Crystal, Symmetry, Case, Functional, Remark, Result, observed
LiAlTe2, I-42d, -, HSE06, -, computed least direct gap 3.13 eV, -
ZrRhBi, F-43m, (1 0 0) surface, r²SCAN, may be polar, surface energy 1.73 J/m², -
Ca4Ni3C5, C2/m, -, r²SCAN, -, net magnetic moment 0.00 μB per atom, -
mullite-type Bi2Fe4O9, -, -, HSE06, -, volume 13.7 Å³ per atom, volume 13.43 Å³/atom (diffraction)
Fe5GaGe2, I4/mmm, -, r²SCAN, -, volume 12.9 Å³ per atom, -
Gd3Pd4Zn4, Immm, -, "r2SCAN, harmonic", -, "lowest optical phonon at Γ (negative if imaginary) by r2SCAN 55 cm⁻¹; highest phonon at Γ without the LO shift by r2SCAN 202 cm⁻¹; lowest phonon among the waves that double the cell (negative if imaginary) by r2SCAN 4 cm⁻¹; most imaginary phonon (negative, or 0 if there is none) by r2SCAN 0 cm⁻¹; top of the phonon spectrum by r2SCAN 216 cm⁻¹; mean phonon frequency by r2SCAN 115 cm⁻¹", -
Cu2TeS, P-4m2, (1 1 1) surface, r²SCAN, -, surface energy 0.47 J/m², -
Cd2TeS, P-4m2, -, HSE06+D3, -, net magnetic moment 0.00 μB per atom, -